Crystal & Space group & Case & Method & Remark & Result & expt. \\
\hline
Cd₃Zn₄O₇ & #160 & neutral Cd vacancy (site 2 of 3), 42-atom cell & GAM & doubtful & total spin magnetic moment of the cell 1.983 Bohr magnetons & - \\
SnPtO4 & Cmmm & (100) surface, 9.8 Å film & HSEsol & - & computed minimum direct energy gap 0.599 eV & - \\
Mg2AgAlS4 & I-42m & - & PBEsol+D3(BJ) & doubtful: it includes the strain energy of another functional's geometry & ΔH_f -1.2 eV/atom & - \\
Sr2Pt2Sn & C2/c & (010) surface, 8.9 Å film & r²SCAN+SOC & - & density of states within about 0.2 eV of the Fermi energy 0.483 states/eV per atom & - \\
VNi₂Al & #225 & Fe incorporated on the Ni sublattice, 1 in 16 & PBEsol & - & density of states within about 0.4 eV of the Fermi energy 1.055 states/eV per atom; degree of spin polarisation around E_F 0.95 %; total spin magnetic moment of the cell 0.730 Bohr magnetons; maximum local spin moment 0.621 Bohr magnetons & - \\
CaCu₂GeS₄(100) & #121 & 14.5 Å film & HSE06 & - & computed band gap 2.3 eV & - \\
Fe₂Pt₂PdMn₂Ni & #12 & - & PBEsol & - & mean atomic volume 13 Å3/atom & - \\
Cs₃RbCd₂Pb₂ & #6 & - & r²SCAN+rVV10 & - & computed largest spacing between adjacent energy levels near the Fermi level 0.397 eV; computed occupied-unoccupied gap 0.397 eV & - \\
CaLaCuGa & - & (110) film, about 10 Å thick & r²SCAN & - & computed band gap 0.0 eV & - \\
Cd3ZnS4 & Amm2 & - & LDA & - & computed largest spacing between adjacent energy levels near the Fermi level 0.878 eV; computed occupied-unoccupied gap 0.878 eV & - \\
YAuAgIn(110) & #216 & 9.7 Å film & HSE06 & - & density of states within about 0.2 eV of the Fermi energy 0.421 states/eV per atom & - \\
KRhSe₂ & #164 & - & optB88-vdW & doubtful: it includes the strain energy of another functional's geometry & ΔH_f -0.8 eV/atom & - \\
K2BC3N3 & Fdd2 & - & HSE06 & - & unit-cell parameter a 10.82 Å; cell parameter along the b axis 13.49 Å; c 9.030 Å & - \\
BaAu₂SnSe₃S & #1 & - & HSE06 & - & m_h* (harmonic average over directions) 0.595 m_0; ΔE_mix vs. I222 BaAu₂SnS₄ and I222 BaAu₂SnSe₄ 2.673 meV per atom & - \\
La₂Cu₂Ga(101) & #127 & 3.5 Å film & WC & - & E_vac − E_F 2.1 eV & - \\
InAl₃P₂Sb₂ & #160 & - & PET-MAD-S 1.6 (machine-learned potential) & - & ΔH_f -0.4 eV/atom & - \\
GaSF & #58 & 2D slab, 4 layers & PET-OMat-S+D3(BJ) (machine-learned potential) & - & cleaving energy 0.4 J m⁻² & - \\
MgGaSnN3 & Cc & neutral Sn vacancy, 36-atom cell & PBEsol & - & total spin magnetic moment of the cell 3.942 Bohr magnetons; maximum local spin moment 0.759 Bohr magnetons & - \\
Ba₂Au₃InGa₄ & #115 & neutral Ga antisite on the Au site (4-fold site), 30-atom cell & BEEF-vdW & - & density of states within about 0.4 eV of the Fermi energy 0.488 states/eV per atom & - \\
Pt3Al & Pm-3m & Si substituting for Pt, 8.33% Si & LAK & - & density of states within about 0.4 eV of the Fermi energy 0.236 states/eV per atom & - \\
La₂Cr₄SiGe₃C₂ & #107 & - & HSE06 & doubtful: it includes the strain energy of another functional's geometry & ΔE_mix vs. P4/mmm LaCr₂Si₂C and P4/mmm LaCr₂Ge₂C 3.031 meV per atom & - \\
Sc₄CoNi₃ & #123 & Fe incorporated on the Ni sublattice (site 2 of 2), 1 in 12 & MS-B86bl & - & density of states within about 0.4 eV of the Fermi energy 0.586 states/eV per atom; degree of spin polarisation around E_F 3.20 %; maximum local spin moment 0.953 Bohr magnetons & - \\
LaIrAl6 & P4/mmm & Ge substituting for Al (9-fold site), 1 in 24 & TM & - & density of states within about 0.4 eV of the Fermi energy 0.327 states/eV per atom & - \\
VMoTaO6 & P-421m & (100) surface, 9.5 Å film & r²SCAN & - & E_vac − E_F 5.0 eV & - \\
ZrTi₃Fe₄ & #123 & neutral H interstitial, 32-atom cell, from the pure elements & optPBE-vdW & doubtful: it includes the strain energy of another functional's geometry & defect formation energy 0.3 eV & - \\
SrSnO₃ & #63 & - & PBEsol & - & mean atomic volume 13 Å3/atom & SrSnO3 (Pnma): volume 13.13 Å³/atom (diffraction) \\
BeCu2Br4 & I-42m & Te substituting for Br, 1 in 20 & HSE06 & doubtful: it includes the strain energy of another functional's geometry & energy of substitution 1.9 eV & - \\
CuGe₂As₃ & #9 & Al incorporated on the Ge sublattice (site 1 of 2), 1 in 12 & r²SCAN & - & unit-cell parameter a 6.855 Å; cell parameter along the b axis 11.87 Å; c 6.847 Å; doped-site bond distance d_avg, averaged over the 4 nearest neighbours 2.455 Å; relative variation of the volume per atom -0.361 % & - \\
Pd₄Cu₃InSn & #8 & - & mBEEF & doubtful: it includes the strain energy of another functional's geometry & ΔH_f -0.4 eV/atom & - \\
Sc₃In₂Al₃N₈ & #10 & neutral N vacancy (site 1 of 3), 32-atom cell & r²SCAN & - & mean outward displacement of first-shell atoms from the defect site 0.065 Å; maximum atomic displacement in the host lattice 0.114 Å & - \\
Ta₆Mo & #166 & Zr incorporated on the Ta sublattice (next to 3 Mo and 11 Ta), 1 in 24 & r²SCAN+SOC & - & density of states within about 0.4 eV of the Fermi energy 1.161 states/eV per atom & - \\
NbWMo₂C₂(001) & #4 & 6.1 Å film & HSE06 & - & E_vac − E_F 3.8 eV & - \\